First-principles data

* tetragonal InSe2Tl in #140, based on the r²SCAN-rVV10 crystal structure: G0W0@PBE calculated band gap 1.4 eV [expt.: band gap = 1.21 eV (single crystal, indirect)]
* IrSb3 in Im-3, on the r2SCAN structure: r2SCAN with its own U and V calculated band gap 0.2 eV
* cubic CsPbCl3 in Pm-3m, on the r2SCAN+rVV10 structure: CAM-B3LYP calculated band gap 5.2 eV
* sulvanite Cu3S4V in #215, using the r²SCAN-relaxed structure: LC-ωPBE calculated band gap 6.8 eV [expt.: band gap = 1.55 eV (powder, optical spectroscopy)]
* Ba2YInSe5 in Cmc21, on the r2SCAN+rVV10 structure: CAM-B3LYP calculated band gap 4.6 eV [expt.: band gap = 2.31 eV (powder, diffuse reflectance)]
* CdGe2OS6Sr2 in #113, using the r²SCAN-relaxed structure: PBEsol-1/2 calculated band gap 3.4 eV [expt.: band gap = 3.62 eV (tetragonal)]
* cotunnite (Cl2Pb), based on the r²SCAN-rVV10 crystal structure: CAM-B3LYP calculated band gap 7.6 eV [expt.: band gap = 4.88 eV (orthorhombic, 298 K)]
* rhombohedral perovskite Cl3CsGe, based on the r²SCAN-rVV10 crystal structure: evGW0 calculated band gap 3.6 eV